ZrCu5 in F-43m, neutral N interstitial, 24-atom cell | DFT-PBE | average DOS within approximately ±0.4 eV of the Fermi level: 0.404 states/eV per atom
Mo2 S1 Se3 in Pmn2₁, isolated sheet, 2L | HSE06@PBE | calculated energy gap: 1.59 eV
Hg2 Mg1 Te3 (100) in I4̄m2, 9.2-Å-thick slab | r2SCAN+rVV10 (remark: doubtful: it includes the strain energy of another functional's geometry) | surface energy γ: 0.31 J/m²
Mo1 S8 W3 in P6̄m2, Bi_S defect (site 1 of 4), substitution level 1/24 | r2SCANh (remark: doubtful) | total magnetic moment per cell: 1 μ_B
Al1 Au1 Te2 in P3m1 | PET-OMat-S (machine-learned potential) (remark: without LO-TO splitting) | ω_max(Γ): 302 cm^-1
Ag1 Al3 Cu2 O6 (100) in C2/m, 19.4-Å-thick slab | PBE+D3 | calculated energy gap: 0.40 eV
CsCl-type cesium bromide | HSE06@PBE | calculated widest band gap in the vicinity of the Fermi level: 5.738 eV | calculated gap between the highest occupied and lowest unoccupied levels: 5.738 eV; vs lab value: band gap 7.3 eV (CsCl type, mostly low-temperature values)
zinc-blende cadmium telluride (110), 14.0-Å-thick slab | DFT-PBE | electron affinity: 4.14 eV; vs lab value: CdTe (F-43m): electron affinity 4.5 eV (300 K)
monoclinic Ba₂BiTaO₆ (010), 9.1-Å-thick slab | DFT (r2SCAN) | surface energy γ: 0.92 J/m²
BiSb7Te3Se3 in Cm | DFT-PBE | calculated density: 6.311 g/cm3 | mean distance to the closest neighbouring atom: 2.932 Å | lattice parameter a: 27.95 Å | lattice parameter b: 4.288 Å | unit-cell parameter c: 7.410 Å | conventional unit cell angle β: 95.10 degrees
C2 Mo1 Si1 in P6₃mc, neutral V_C defect (next to 3 Mo and 1 Si), relative to the pure elements, supercell of 32 atoms | DFT (LDA) (remark: doubtful: it includes the strain energy of another functional's geometry) | defect formation enthalpy ΔHf: 0.13 eV
C1 N3 Ta2 W2 in Cmm2 | DFT (r2SCAN) | average DOS within approximately ±0.4 eV of the Fermi level: 0.237 states/eV per atom
Ge1 Pt2 Si1 (010) in Pmc2₁, 18.3-Å-thick slab | DFT (LDA) | average DOS within approximately ±0.2 eV of the Fermi level: 0.407 states/eV per atom
nickel monosilicide (NiSi) in Pmmn, (001) surface plane, 14.0-Å-thick slab | DFT-PBEsol | E_vac − EF: 4.56 eV; vs lab value: NiSi (Pnma): work function 4.84 eV
zinc-blende CdS in F-43m, (110) surface, 10.3 Å film | DFT-PBEsol | electron affinity: 4.40 eV; vs lab value: CdS (P63mc): electron affinity 4.5 eV (approximate value)
Fe2 Ni1 Pt1 (110) in Pmmm, 8.6-Å-thick slab | DFT-PBE | average DOS within approximately ±0.2 eV of the Fermi level: 0.893 states/eV per atom | spin polarization ratio near the Fermi energy: -63.99 % | largest on-site spin moment: 2.934 μ_B
Al1 In2 N3, (100) slab, film thickness ~10 Å, plane indexed on the ordered lattice | HSE06@PBE | calculated energy gap: 1.79 eV
Bi1 Sb3 Te6 in Cm, isolated sheet, 2L | PET-OMAD-S+D3(BJ) (machine-learned potential) | cleavage energy Ecl: 0.79 J/m²
Li2 Pt1 Sb1 (110) in F4̄3m, 4.5-Å-thick slab | DFT-PBEsol | average DOS within approximately ±0.2 eV of the Fermi level: 0.410 states/eV per atom
Br1 Cl1 H8 I2 Li4 O4 in Pm | DFT-PBEsol | mh* (harmonic average over directions): 0.860 m0 | formation energy referenced to the Pm phases of Li₄H₈O₄Br₃Cl and Li₄H₈O₄I₃Cl: 5.289 meV atom⁻¹
Al1 As2 Ga1 (112̄0) in P3m1, 8.0-Å-thick slab | DFT-PBE | calculated energy gap: 1.58 eV
Al2 Sb2 Ti1 Zr1 in F222, neutral V_Zr defect, relative to the pure elements, supercell of 36 atoms | DFT-PBE | defect formation enthalpy ΔHf: 2.83 eV
Mg1 O4 Sn3 in I4mm, neutral Mg_Sn defect (site 2 of 2), 32 atoms per supercell | HSEsol | calculated widest band gap in the vicinity of the Fermi level: 2.054 eV | calculated gap between the highest occupied and lowest unoccupied levels: 2.054 eV
Pb2 S1 Se1 in R3̄m, neutral Se_S defect, 28 atoms per supercell | DFT (r2SCAN) | calculated widest band gap in the vicinity of the Fermi level: 0.709 eV | calculated gap between the highest occupied and lowest unoccupied levels: 0.709 eV; vs lab value: undoped PbS0.5Se0.5 (alloy, Fm-3m): band gap 0.33 eV (300 K)